We ran DFT-r2SCAN on chalcopyrite CdSiAs2 in I-42d (-1.5% biaxial strain in the (100) plane) and found that its cell volume per atom is 23.6 Å³ per atom. We ran PET-OMAD-S+D3(BJ) (machine-learned potential) on AgCd₂GaS₄ in #31 (under uniaxial strain of -3.6% in the [001] direction) and found that its cell volume per atom is 21.9 Å³ per atom. When unstrained AgCd2GaS4 (Pmn21) is measured, the volume is 23.30 Å³/atom (293 K, diffraction). We ran DFT-r2SCAN on alpha-Li₆UO₆ and found that its low-frequency dielectric constant is 6.6. We ran DFT-PBEsol on PtAu₅ in #189 (remark: doubtful) and found that its cell volume per atom is 16.6 Å³ per atom. We ran LAK on Ir3Al in I4/mcm (at 10 GPa) and found that its cell volume per atom is 13.9 Å³ per atom. When AgAu₇CuSn₂ in #8 (-2.25% [100] uniaxial strain, lateral dimensions fixed) is calculated with DFT-HSE06, the computed bandgap is 0.00 eV. When Ru6Co6CuNi3 in Fmm2 is calculated with r2SCAN+rVV10, the D(E) averaged from about 0.4 eV below to about 0.4 eV above E_F is 0.910 states/eV per atom, the spin polarisation in the vicinity of the Fermi level is 0.81 % and the maximum site-projected spin moment is 2.031 Bohr magnetons. When Pt₂NiPdTe₈ in #2 is calculated with DFT-r2SCAN (remark: doubtful: it includes the strain energy of another functional's geometry), the heat of formation is -0.35 eV atom⁻¹. We ran rSCAN on Nb₂CrB₆ in #191 and found that its magnetization M is 0.28 μB/atom. We ran HSE06+BSE on LiAgC₂ in #187 ((0001)-plane biaxial strain: +3%) and found that its ground-state direct-exciton binding energy is 0.498 eV, its optical gap (lowest bright exciton) is 3.026 eV and its refractive index n at 589 nm with electron-hole interaction is 2.345. When CoPt₂Ni₉ in #164 ((0001)-plane biaxial strain: -0.5%) is calculated with DFT-PBEsol, the cell volume per atom is 11.2 Å³ per atom. We ran DFT-r2SCAN on Ni5AgCu4In2 in Cm and found that its D(E) averaged from about 0.4 eV below to about 0.4 eV above E_F is 0.516 states/eV per atom. When ScSi2 in Cmcm is calculated with DFT (LDA), the heat of formation is -0.64 eV atom⁻¹. When Sc₂Ti₂O₇ in #227 is calculated with N12, the cell volume per atom is 10.5 Å³ per atom. When Cs2UCl6 in P-3m1 is calculated with v2-sregTM, the maximum site-projected spin moment is 2.013 Bohr magnetons. We ran DFT-HSE06 on La₄NiPdN₄ in #65 ((001) biaxial strain, ε_∥ = +3.6%, ε_⊥ = 0) and found that its computed bandgap is 0.00 eV.